crystal	symmetry	case	functional	result	experiment
ordered Ge0.25Si0.75O2	Cmmm, orthorhombic	biaxial ε∥ = +0.8%, (001) plane	DFT-PBEsol	electron effective mass 0.42 electron masses	-
TiSc3N4	Pm-3m, cubic	biaxial ε∥ = -1.5%, (110) plane	PET-OMAD-S (machine-learned potential)	energy relative to the unstrained cell 8.171 meV/atom; mean in-plane stress, positive in tension -8.305 GPa	-
periclase (MgO)	-	biaxial ε∥ = -2.4%, (111) plane	DFT-PBE	volume 9.2 Å³ per atom	unstrained MgO (Fm-3m): volume = 9.34 Å³/atom (300 K, diffraction)
ordered Mg0.25Cd0.5Zn0.25O	Amm2, orthorhombic	biaxial ε∥ = -1.2%, (001) plane	DFT-PBEsol	energy relative to the unstrained cell 1.016 meV/atom; mean in-plane stress, positive in tension -0.849 GPa	-